DFT results

Within DFT-PBEsol, the neutral lithium interstitial in cubic BaF2 (Fm-3m, no. 225) (24 atoms per supercell) is found to have a largest shift of a host atom of 0.405 Å. ZnHgSSe (Pmm2) was studied in DFT-r2SCAN, where its lattice constant a equals 4.036 Å, its lattice constant b equals 4.094 Å and its lattice constant c equals 5.875 Å. cubic Ag3W (Fm-3m, no. 225) was studied in DFT-PBEsol (remark: doubtful), where its density of states within about 0.4 eV of the Fermi level equals 0.824 states/eV per atom. An arsenic atom occupying a tellurium lattice site in zinc-blende CdTe (1 out of 16) was studied in DFT-PBEsol, where its lattice constant a equals 6.458 Å, its mean distance from the doped site to its 4 nearest neighbours equals 2.578 Å and its change in volume per atom equals -1.563 %. A neutral nitrogen self-interstitial in tetragonal ZrSi5N8 (I-4, no. 82) (28-atom supercell, referenced to the pure elements) was studied in SevenNet-l3i5 (machine-learned potential), where its defect formation energy equals 2.33 eV. a (010)-oriented monoclinic ordered Sc0.75Al0.25N surface (C2/m, no. 12) (thickness t = 7.7 Å) was studied in DFT (LDA), where its ionization potential equals 3.77 eV. Within DFT-r2SCAN, a neutral boron self-interstitial in tetragonal Ti2ReB2 (P4/mbm, no. 127) (30 atoms per supercell) is found to have a density of states within about 0.4 eV of the Fermi level of 0.271 states/eV per atom. Within DFT-r2SCAN, a (010)-oriented orthorhombic Cd3SeTe2 surface (Imm2, no. 44) (thickness t = 13.5 Å) is found to have a computed smallest direct gap of 1.514 eV. monoclinic Ga3As2Sb (C2, no. 5) was studied in HSE06@PBE, where its computed band gap equals 0.91 eV. monoclinic GeSi2N4 (Pm, no. 6) was studied in DFT (LDA) (remark: doubtful: it includes the strain energy of another functional's geometry), where its energy of formation equals -1.02 eV per atom. Within DFT-r2SCAN, a (11-20)-oriented rhombohedral Ti3NbCN3 surface (R3m, no. 160) (thickness t = 7.6 Å) is found to have a work function of 3.24 eV. Within DFT-PBEsol, Se substituting for Te in Sc6NiTe2 (P31m) (1 in 6) is found to have a lattice constant a of 7.646 Å, a lattice constant c of 3.663 Å, a mean distance from the doped site to its 9 nearest neighbours of 2.920 Å and a change in volume per atom of -1.539 %. hexagonal SrZn5 (P6/mmm, no. 191) was studied in DFT-PBEsol, where its energy of formation equals -0.21 eV per atom. Within MACE-MPA-0 (machine-learned potential), a neutral nitrogen self-interstitial in alpha-Ge3N4 (28-atom supercell, N-rich conditions) is found to have a defect formation energy of 3.65 eV. In experiments on CrSiTe3 (R-3), the ordered moment is 2.8 μB (rhombohedral van der Waals layered, single crystal, for Cr, 2 K, isothermal magnetization). Within rev-vdW-DF2, CrSiTe3 (R-3) is found to have a largest spin moment on one atom of 3.020 μB. orthorhombic K2PdAs2 (Cmcm, no. 63) was studied in PET-OMat-S (machine-learned potential), where its shear modulus (Hill average) equals 10.81 GPa, its Young's modulus (Hill average) equals 27.10 GPa, its Poisson's ratio (Hill average) equals 0.254, its longitudinal speed of sound in a polycrystal equals 2.939 km/s, its transverse speed of sound in a polycrystal equals 1.688 km/s and its elastic Debye temperature equals 181.1 K. A bromine atom occupying a sulfur lattice site in trigonal MoSSe (P-3m1, no. 164) (1 out of 8) was studied in PBE+D3(BJ), where its lattice constant a equals 3.215 Å, its lattice constant c equals 12.47 Å, its mean distance from the doped site to its 3 nearest neighbours equals 2.606 Å and its change in volume per atom equals 0.886 %. trigonal Ba3Sr2Ta2Nb2O15 (P3m1, no. 156) was studied in vdW-DF, where its hole mass (harmonic mean over directions) equals 1.528 m_e. a (110)-oriented tetragonal TiTaRu2 surface (P4/mmm, no. 123) (thickness t = 4.3 Å) was studied in DFT-PBE, where its work function equals 4.45 eV. monoclinic Ta3Nb4VC6N2 (Cm, no. 8) was studied in MACE-MPA-0 (machine-learned potential), where its energy of formation equals -0.39 eV per atom. Within DFT-PBE, monoclinic CoTaNbO6 (Cm, no. 8) is found to have a volume of 12.6 Å³ per atom. Within DFT-PBEsol, a two-dimensional (2D) nanosheet of ScGeSbTe4 (remark: doubtful) is found to have an ionization potential of 4.80 eV. a (11-20)-oriented trigonal HfZr2S6 surface (P-3m1, no. 164) (thickness t = 7.0 Å) was studied in DFT (LDA), where its electron affinity equals 4.85 eV. Within revPBE, S substituting for P in Cu3Zn3P4 (P-43m) (25% S) is found to have a density of states within about 0.4 eV of the Fermi level of 0.363 states/eV per atom. The (11-20) surface of Nb2CN (P-6m2) (6.0 Å film) was studied in optB88-vdW, where its computed band gap equals 0.00 eV. Within DFT-PBE, cubic TaAg3 (Pm-3m, no. 221) is found to have a volume of 18.1 Å³ per atom. A two-dimensional (2D) nanosheet of orthorhombic In2NCl (Pmn21, no. 31) (1L nanosheet) was studied in PBE+D3(BJ), where its energy of formation equals -0.06 eV per atom. a (001)-oriented orthorhombic CdSnO3 surface (thickness t = 8.3 Å) was studied in LAK (remark: doubtful: it includes the strain energy of another functional's geometry), where its surface energy equals 1.37 J/m². Within DFT-r2SCAN, monoclinic SrZn2P2 (C2/m, no. 12) is found to have a volume of 20.5 Å³ per atom. a (11-20)-oriented rhombohedral ZrRuN2 surface (R-3m, no. 166) (thickness t = 9.9 Å) was studied in DFT-PBE (remark: doubtful: it includes the strain energy of another functional's geometry), where its surface energy equals 2.70 J/m². Within DFT-PBEsol, substitutional lead in fcc Cu (1 out of 27) (remark: doubtful) is found to have a substitution energy of 1.39 eV. The (010) surface of InGaN2 (Cm) (5.1 Å film) was studied in DFT-PBE, where its electron affinity equals 4.75 eV.